First-principles data

ordered LiI0.75Cl0.25 (Pm-3m) by r²SCAN → mean atomic volume 25.0 Å^3/atom
LiAlSi (F-43m), at 2.5 GPa by SevenNet-l3i5 (machine-learned potential) → mean atomic volume 16.8 Å^3/atom; vs experiment: LiAlSi (F-43m) at ambient pressure: volume 17.38 Å³/atom (diffraction)
rhombohedral Sb, (0001) biaxial strain, ε = +2% by PBE → mean atomic volume 33.1 Å^3/atom; vs experiment: unstrained Sb (R-3m): volume 29.99 Å³/atom (78 K, diffraction)
wurtzite CdS by LDA → mean atomic volume 24.1 Å^3/atom; vs experiment: volume 25.12 Å³/atom (diffraction)